| crystal | space group | system | method | cell volume per atom [Å^3/atom] | measured |
|---|---|---|---|---|---|
| rhombohedral SrNiF6 | R-3m, No. 166 | under biaxial strain of -3% in the (11-20) plane | GGA-PBEsol | 11.8 | unstrained SrNiF6 (R-3m): volume 12.02 Å³/atom (diffraction) |
| rhombohedral LiAgPb2I6 | R3, No. 146 | - | r²SCAN | 38.2 | - |
| orthorhombic BeZn3SeTe3 | Pmm2, No. 25 | - | optB88-vdW | 26.0 | - |
| tetragonal NiAl4Pb | P4/mmm, No. 123 | - | TM | 18.9 | - |
| hexagonal NbPdSi | P63/mmc, No. 194 | - | optB86b-vdW | 15.2 | - |
| tetragonal Y3Pt2Ga | P4/mmm, No. 123 | - | PET-OMat-S (machine-learned potential) | 22.0 | - |
| monoclinic CuAgHgSnSe2Te2 | C2, No. 5 | - | PET-OMat-S (machine-learned potential) | 30.1 | - |
| rhombohedral Sb3Se2 | R-3m, No. 166 | under biaxial strain of -1.2% in the (0001) plane | GAM | 31.9 | - |